Compound, Space group, Case, Method, Remark, Result, experiment
tetragonal BaBi₂Pb intermetallic, P4/mmm, -, BLYP, -, formation energy -0.48 eV per atom, -
B2 AlRh, -, with the lattice vectors of FeRh, MACE-MPA-0 (machine-learned potential), -, longitudinal speed of sound in a polycrystal 6.326 km/s; transverse speed of sound in a polycrystal 3.506 km/s; elastic Debye temperature 485.7 K, -
monoclinic scandium gallium aluminum nitride Sc₂GaAlN₄, Cm, -4.5% (001) biaxial strain, DFT (LDA), -, theoretical smallest direct gap 1.579 eV, -
TiSiO4, Cmmm, -, DFT-PBEsol, doubtful, lowest optical phonon at the zone centre (negative if imaginary) 91.96 cm⁻¹, -
rhombohedral BGa₅N₆, R3, -, GFN1-xTB (tight binding), -, volume 11.4 Å³ per atom, -
monoclinic palladium nickel germanide PdNiGe₂, P2₁/c, +3% biaxial (001) strain at constant perpendicular cell length, DFT-PBE, -, "density of states within about 0.4 eV of the Fermi level 0.377 states/eV per atom; energy relative to the unstrained cell 21.52 meV/atom; mean in-plane stress, positive in tension 7.186 GPa", -
Y3Pd4, R-3, +4.5% uniaxial strain along [0001], DFT (r2SCAN), -, mean transverse strain -1.533 %, -
tetragonal yttrium lutetium vanadium oxide YLuV₂O₈, I4̄m2, +3% (001) biaxial strain, DFT-PBE, -, lattice constant a 7.312 Å; lattice constant c 6.174 Å; density 4.967 g/cm³; mean distance to the nearest neighbour 1.830 Å; shortest distance from O to its first shell of neighbours 1.722 Å; longest distance from O to its first shell of neighbours 1.724 Å, -
PtPdTe2S2, Pm, +1.6% biaxial strain in the (001) plane, r²SCAN+D3(BJ), -, lattice constant a 4.930 Å; lattice constant b 3.876 Å; lattice constant c 6.560 Å; density 8.225 g/cm³; mean distance to the nearest neighbour 2.528 Å; shortest distance from S to its first shell of neighbours 2.454 Å, -
SSeSn, -, "2D form, biaxial in-plane strain ε = +0.75%", HSE06@PBE, -, ionization potential 6.66 eV, -
tetragonal CoPtNi₂Al₄ intermetallic, I4/mmm, -, r²SCAN+rVV10, -, net magnetic moment 0.20 μB per atom, -
SrBaTi2O6, P4/mmm, -, rigid-ion Morse (force field), -, volume 12.4 Å³ per atom, -
orthorhombic CdS₂SeZn₂, Imm2, -, DFT-PBEsol, -, density 4.877 g/cm³; mean distance to the nearest neighbour 2.375 Å; lattice constant a 3.924 Å; lattice constant b 11.95 Å; lattice constant c 5.611 Å; mean distance from the Cd site to its 4 nearest neighbours 2.566 Å, -
WC-type MoN, -, under uniaxial strain of +2% in the [11̄00] direction, DFT-PBEsol, -, "density of states within about 0.2 eV of the Fermi level 0.541 states/eV per atom; mean Fermi velocity 6.256 10⁵ m/s; energy relative to the unstrained cell 6.518 meV/atom; uniaxial stress, positive in tension 10.47 GPa", -
rhombohedral scandium indium oxide ScInO₃, R3c, +0.5% (101̄0) biaxial strain, DFT (r2SCAN), -, volume 12.3 Å³ per atom, -
WC-type NTa, -, +2.4% (0001) biaxial strain, MACE-MPA-0 (machine-learned potential), -, "energy relative to the unstrained cell 32.52 meV/atom; mean in-plane stress, positive in tension 19.75 GPa", -
trigonal Ag₄BrCl₅Hg₂, P3m1, -, DFT-PBE, -, volume 32.1 Å³ per atom, -
La2O2Te, I4/mmm, -1% biaxial strain in the (001) plane, DFT-PBE, -, theoretical band gap 2.03 eV, -
hexagonal C₂SiZr, P6₃mc, -, HSE06@PBE, -, theoretical band gap 1.34 eV, -
HfSe₂Te₂Ti, -, 2D form, DFT-PBEsol, -, work function 5.04 eV, -
Sb2RuCoO6, P4mm, at 4 GPa, LDA+U, -, theoretical band gap 0.00 eV, -
PbCdS2, R3m, -, DFT (LDA), -, theoretical smallest direct gap 1.664 eV, -
tetragonal Fe₉Co₅Ni₂ intermetallic, P4/mmm, -, PET-OMat-S (machine-learned potential), -, shear modulus (Hill average) 61.16 GPa; Young's modulus (Hill average) 163.7 GPa; elastic constant C11 202.1 GPa; elastic constant C12 146.1 GPa; elastic constant C13 157.0 GPa; elastic constant C33 197.8 GPa, -
cubic mercury telluride HgTe, F4̄3m, at 1 gigapascals, Stillinger-Weber (force field), -, volume 32.9 Å³ per atom, HgTe (F-43m) at ambient pressure: volume = 33.50 Å³/atom (diffraction)